Formula & Symmetry & Case & Method & Average volume per atom [A^3/atom] & expt. \\
\hline
tetragonal nickel oxide (NiO) & No. 131 & - & PBEsol & 9.6 & NiO (Fm-3m): volume = 9.08 Å³/atom (diffraction) \\
beta-silicon nitride & No. 176 & +4.5% strain applied along the [11-20] axis & GFN1-xTB (tight binding) & 11.5 & unstrained Si3N4 (P63/m): volume = 10.39 Å³/atom (200 K, diffraction) \\
rhombohedral GeSb2Se2Te2 & No. 166 & biaxially strained by -3% in the (0001) plane & PET-OMat-S (machine-learned potential) & 26.7 & - \\
Co4NiAl5 & P4/m & -1.2% biaxial strain in the (001) plane & SevenNet-0 (machine-learned potential) & 11.6 & - \\
orthorhombic NiYC2 & No. 38 & - & PET-OMat-S (machine-learned potential) & 12.2 & - \\
trigonal Ge5Si3 & No. 156 & at 2 GPa & PBE & 21.9 & - \\
rhombohedral Sr2BN2Br & No. 166 & biaxially strained by -2% in the (0001) plane & PBEsol & 20.7 & - \\
rhombohedral Hg4CdSe5 & No. 160 & - & PBE & 30.8 & - \\
Ga3AlAsSb3 & P3m1 & - & MACE-MPA-0 (machine-learned potential) & 28.4 & - \\
NaNbN2 & R-3m & +1% biaxial strain in the (0001) plane & PBEsol & 12.0 & - \\
delta2-molybdenum mononitride & - & biaxially strained by +1.5% in the (10-10) plane & PBE & 10.3 & unstrained MoN (P63mc): volume = 10.01 Å³/atom (diffraction) \\
RbCs4Cl3Br2 & P4/mmm & - & PBEsol & 34.7 & - \\